Simulation summary

| compound | symmetry | system | experiment | method | computed band gap [eV] |
|---|---|---|---|---|---|
| ordered Si₀.₅Ge₀.₅ | Pmma | - | Si0.5Ge0.5 (alloy, amorphous): optical gap = 1.43 eV (film, hydrogenated a-Si,Ge:H, about 50 at.% Ge, magnetron sputtered, Tauc plot) | GW (G₀W₀@PBE) | 0.9 |
| ordered ZnSn₀.₅Si₀.₅O₃ | R3 | ε_biax = +1.2% in the (0001) plane | - | PBE0@PBE | 4.8 |
| V₂O₅ | - | free-standing 2D crystal | - | r2SCAN | 2.5 |
| KBiZr₂O₆ | C2/m | ε_biax = +1.5% in the (010) plane | - | PBE | 2.9 |
| ordered MgGe₀.₅Si₀.₅O₃ | Cc | [100]–[010] shear strain: +1.5% | - | RPBE | 3.8 |
| Pt2Si | P63/mmc | - | - | rSCAN | 0.0 |
| NaLiZnS₂ | I-4m2 | - | NaLiZnS2 (alloy, P-3m1): band gap = 3.41 eV (UV-Vis transmission) | PBE | 2.1 |
| orthorhombic Ru₂Si₃ | - | - | band gap = 1.08 eV (orthorhombic, resistivity vs temperature) | PBEsol | 0.5 |
| KBe₂BO₃F₂ | R32 | - | optical gap = 8.43 eV (UV absorption edge) | GW (G₀W₀@PBE) | 9.3 |
| ordered Ti₀.₅Zr₀.₅O₂ | Cmmm | - | Ti0.5Zr0.5O2 (alloy, Pbcn): band gap = 3.65 eV (diffuse reflectance at room temperature) | GW (G₀W₀@PBE) | 3.5 |
| InPS₂Te₂ | C2 | ε_biax = -3% in the (001) plane | - | PBE+D3(BJ) | 0.3 |
| ScGaN2 | C2/m | on the lattice of ScInN2 | - | PBE | 0.8 |